{"compound": "C₁₆H₁₂N₂O₂", "space_group": "P1̄", "method": "r2SCAN+rVV10", "mean Bader charge (C) [e]": 0.25, "mean Bader charge (H) [e]": 0.10, "mean Bader charge (O) [e]": -1.25, "mean Bader charge (N) [e]": -1.32}
{"compound": "Ag₆GaSb", "space_group": "P4/mmm", "method": "r²SCAN", "field gradient Vzz (Ga) [×10²¹ V/m²]": -1.00, "field gradient's asymmetry (Ga)": 0.00, "quadrupole coupling size (Ga) [MHz]": 4.15, "highest NQR line (Ga) [MHz]": 2.08, "field gradient Vzz (Sb) [×10²¹ V/m²]": 3.45, "field gradient's asymmetry (Sb)": 0.00}
{"compound": "CeMnNi4", "space_group": "F-43m", "method": "r²SCAN", "magnetic moment [μB/atom]": 0.84, "observed": "net moment 0.823 μB/atom (at 2 K, by magnetisation measurements)"}
{"compound": "YInSeS", "space_group": "P6̄m2", "method": "HSE", "theoretical least direct gap [eV]": 2.36, "theoretical band gap with spin-orbit coupling [eV]": 1.16}